First-principles data

Task: estimate the r²SCAN+rVV10 result for chalcopyrite CuAlSe2.
Answer: volume per atom 21 Å³/atom
Experiment gives it a volume of 21.54 Å³/atom (diffraction).